With AM05, we obtain for wurtzite BN (+1.5% shear strain between [11-20] and [0001]) a computed smallest direct gap of 8.296 eV. Experiment gives BN (hexagonal layered, P63/mmc) a smallest direct gap of 6.36 eV (film, 300 K, photocurrent excitation spectroscopy).